{"formula": "CsSmSiS4", "sg": "P212121, No. 19", "xc": "r2SCAN+rVV10", "volume [Å³ per atom]": 27, "lab value": "volume 27.34 Å³/atom (diffraction)"}
{"formula": "Bi3SbS6", "sg": "P21/m, No. 11", "xc": "DD-r2SCANH with spin-orbit coupling", "calculated band gap [eV]": 1.4}
{"formula": "Li3Ca2", "sg": "R-3m, No. 166", "xc": "r2SCAN", "volume [Å³ per atom]": 30}
{"formula": "Sr2FeCrAsO3", "sg": "P4/nmm, No. 129", "case": "(102) facet", "xc": "r2SCAN", "work function [eV]": 3.0}